Simulation summary

Calculations on Al1 Ni1 Rh1 Ti1 (F-43m) with BEEF-vdW yield a formation energy from the elements of -0.76 eV per atom.
Calculations on Cd1 Mg1 O2 (I-42d) with DFT (r2SCAN) yield a low-frequency dielectric constant of 7.7.
Calculations on Ag2 Al1 Ga1 Se4 (I-42m) with MACE-MPA-0 (machine-learned potential) yield an incompressibility of 49 GPa.
Calculations on Al2 Lu6 O1 (Fm-3m) with DFT-PBEsol yield a density of states within about 0.2 eV of the Fermi energy of 0.773 states/eV per atom, a Voigt–Reuss–Hill shear modulus of 49.02 GPa, an E_VRH of 120.5 GPa, an elastic stiffness coefficient c11 of 127.7 GPa, an elastic stiffness coefficient c12 of 47.51 GPa and an elastic stiffness coefficient c44 of 56.05 GPa.
With PET-OMat-S (machine-learned potential), we obtain for Al2 Ir2 Ni1 Pt1 (P4mm) an incompressibility of 218 GPa.
Calculations on Br4 Fr1 K3 (Cmmm) with B1WC yield a calculated E_g of 5.27 eV.
With r2SCAN+D3(BJ)+SOC, we obtain for Ag3 F7 Ti1 (Cm) (same cell size and shape as Ag3HfF7) a calculated minimum direct band gap of 2.261 eV.
Calculations on W2Mo2Ru3Pt (Cmm2) with DFT-PBEsol yield a θ_D^el of 418.5 K.
With hybrid DFT (HSE06), we obtain for cubic perovskite BaMoO3 (Pm-3m) ([001] axis strained uniaxially by +0.5%) a calculated E_g of 0.00 eV.
Calculations on cubic zirconium trialuminide (at p = 3 GPa) with hybrid DFT (HSE06) (remark: without LO-TO splitting) yield a top zone-centre optical mode of 345 cm^-1.
Calculations on MgAl2O4 (magnesium aluminate) (Cmcm) ([001] axis strained uniaxially by +0.5%) with DFT (LDA) yield a calculated minimum direct band gap of 5.159 eV.
With evGW0@r2SCAN, we obtain for Al2O3 (C2/m) (on the lattice of Ga2O3) a calculated minimum direct band gap of 6.843 eV. Measurements on unstrained Al2O3 (α, R-3c) find a band gap of 8.8 eV (direct).
Calculations on Ga2SbBi (I-42d) with PET-MAD-S 1.6 (machine-learned potential) yield a volume per atom of 30.5 Å³ per atom.
Calculations on Ta3Au2 (I4/mmm) with PET-OMAD-S (machine-learned potential) (remark: without LO-TO splitting) yield a top zone-centre optical mode of 181 cm^-1.
With DFT-PBEsol, we obtain for Zn2SnGeSb4 (I-4) a min. optical phonon freq. at Γ (imag. as negative) of 44.98 cm^-1.
With DFT (r2SCAN), we obtain for LaPd4Zn (Cmmm) (-1.5% biaxial strain in the (100) plane) a cell parameter a of 5.641 Å, a length of lattice vector b of 8.615 Å, a c-axis length of 4.399 Å, a mass density of 9.787 g/cc, an average nearest-neighbor distance of 2.641 Å and a minimum distance from Zn to its nearest neighbors of 2.574 Å.
Calculations on HfZr3Al4 (Cm) with DFT-PBEsol yield a min. optical phonon freq. at Γ (imag. as negative) of 42.91 cm^-1.
Calculations on RaPbSO6 (P312) with DFT-PBEsol yield a min. optical phonon freq. at Γ (imag. as negative) of 67.88 cm^-1.
Calculations on Ag1 Au2 Cu1 In1 (P3m1) with DFT (LDA) (remark: doubtful: it includes the strain energy of another functional's geometry) yield a formation energy from the elements of 0.01 eV per atom.
Calculations on Al3 C1 W8 (P422) with hybrid DFT (HSE06) yield a formation energy from the elements of 0.33 eV per atom.
With DFT (r2SCAN), we obtain for AlSb (P42/mnm) (on the lattice of GaSb) (remark: without LO-TO splitting) a top zone-centre optical mode of 338 cm^-1. As measured, unstrained AlSb (F-43m) has a highest zone-centre phonon of 319 cm⁻¹ (infrared reststrahlen reflectivity).
With DFT (r2SCAN), we obtain for Al1 Mn1 Pb1 (I4mm) (remark: doubtful: it relaxed to a cell whose proportions differ from the given one's by over 8%) a density of states within about 0.2 eV of the Fermi energy of 0.359 states/eV per atom, a ⟨v_F⟩ of 8.758 10⁵ m/s, a spin polarization P close to the Fermi level of 5.66 % and a maximum atom-resolved spin moment of 3.873 μ_B.
Calculations on Cs2NaAlBr3F3 (Fmm2) with vdW-DF-cx (remark: doubtful: it includes the strain energy of another functional's geometry) yield a formation energy from the elements of -2.46 eV per atom.
With hybrid DFT (HSE06), we obtain for SiSe2 (silicon diselenide) (I-42d) ((001) in-plane biaxial strain of +3.6%, no out-of-plane cell relaxation) a calculated minimum direct band gap of 3.561 eV.